DFT results

- Y3Pd2In3 (P-62m, No. 189): r²SCAN+D3(BJ) V/N 23 Å³ per atom
- CoRu2Ni3GeSi5 (P4mm, No. 99): MACE-MPA-0 (machine-learned potential) V/N 12 Å³ per atom
- Lu3PBi2 (P-3m1), -2.25% biaxial strain in the (0001) plane: r2SCAN V/N 26 Å³ per atom
- ordered VPtSe2.5Te1.5 (P3m1, No. 156): r²SCAN+rVV10 V/N 23 Å³ per atom
- Y3ScO6 (R-3, No. 148), +4.5% uniaxial strain parallel to [0001]: HSE06 V/N 14 Å³ per atom
- W2MoTe6 (P-6m2, No. 187): LDA V/N 25 Å³ per atom
- NaMnO2 (P2/c), -1.5% uniaxial strain along [001]: PBEsol V/N 11 Å³ per atom; vs lab value: unstrained NaMnO2 (C2/m): volume 10.70 Å³/atom (diffraction)
- In7P2As4Sb (R3m, No. 160), pressurized to 2 GPa: PBEsol V/N 27 Å³ per atom
- CaCu4In (F-43m, No. 216), pressurized to 2 GPa: PBEsol V/N 15 Å³ per atom
- ordered Sn0.25Ge0.75 (P3m1, No. 156): r2SCAN V/N 26 Å³ per atom
- ZrHf4Co (P4/mmm, No. 123), +2.4% uniaxial strain parallel to [001]: r2SCAN V/N 20 Å³ per atom
- Ti5Ir4Al (P4/mmm, No. 123): HSE06 V/N 15 Å³ per atom